Simulation summary

When K3SbS4 (space group I-43m) is calculated with at 0 K, r2SCAN+rVV10, the largest clamped electro-optic coefficient is 3.01 pm/V, the clamped (n³r)_max is 22.4 pm/V and the maximum clamped n³r/ε (ε along the applied field) is 3.04 pm/V.

When trigonal lithium cerium chloride Li2CeCl6 (space group P-31m) is calculated with r2SCAN+rVV10, the mass density is 2.83 g/cm³, the formation energy with respect to competing phases is 20 meV atom⁻¹ and the energy of cohesion is 3.92 eV/atom.

When monticellite (calcium magnesium orthosilicate) (space group Pnma) is calculated with a learned potential, at 300 K with vibrations, on a structure that the potential relaxed and DFT didn't, the finite-temperature volume V at 300 K (MLIP, vibrations included) is 12.20 Å³ per atom. Experiment gives CaMgSiO4 (Pnma) a volume of 12.20 Å³/atom (diffraction).

When tetragonal potassium oxide (space group P42/mnm) is calculated with r2SCAN, the V/N is 25.6 Å³ per atom. When K2O (Fm-3m) is measured, the volume is 22.22 Å³/atom (diffraction).

We ran r2SCAN on ludwigite-type Mg2InO5B and found that its mass density is 4.53 g/cm³, its formation energy with respect to competing phases is 4 meV atom⁻¹ and its energy of cohesion is 5.52 eV/atom.

When cubic La-Mg-Al compound LaMg2Al (space group F-43m) is calculated with PBEsol, the logarithmic average phonon frequency ω_log is 12.7 meV and the λ⟨ω²⟩ is 70 meV².

When tetragonal thorium bismuth telluride ThBi3Te (space group P4/nmm) is calculated with vdW-DF-cx, the ΔH_f is -0.48 eV/atom.

We ran r2SCAN+rVV10 on InGa3Se4 (space group Pm) and found that its electron effective mass is 0.15 m0.

When orthorhombic Ca-Sn compound CaSn4 (space group Cmmm) is calculated with r2SCAN, from the optical spectrum, the intraband plasma frequency is 5.71 eV.

When rhombohedral thallium scandium oxide TlScO2 (space group R-3m) is calculated with HSE06, the theoretical E_gap is 1.46 eV.

When trigonal scandium zirconium indium nitride Sc5Zr3In4N4 (space group P3m1) is calculated with r2SCAN, the V/N is 17.3 Å³ per atom.

When rhombohedral cesium scandium selenide CsScSe2 (space group R-3m) is calculated with HSE06, the theoretical smallest valence-to-conduction band separation at the same k-point is 2.92 eV.

We ran r2SCAN on tetragonal magnesium fluoride (space group P42/nmc) and found that its ΔH_f is -3.72 eV/atom. When MgF2 (P42/mnm) is measured, the formation enthalpy is -263.5 kcal/mol (single crystal, 298 K).

We ran r2SCAN on orthorhombic lithium nickel zinc silicide Li6NiZn2Si3 (space group Imm2) and found that its lowest of the three principal plasma energies is 4.25 eV, its planar-surface α_s is 45 %, its negative of the ratio of the real to the imaginary part of the permittivity at 555 nm is 0.00, its R at 555 nm is 28 %, its daylight transmittance at a film thickness of 10 nm is 58 % and its reflectance contrast between polarisations at 555 nm is 3 points.

When orthorhombic Ba2BiO6As (space group Cmc21) is calculated with PBEsol, the theoretical E_gap is 2.99 eV.

We ran r2SCAN on monoclinic potassium chromium hafnium sulfide KCrHfS4 (space group P2/m) and found that its V/N is 24.4 Å³ per atom.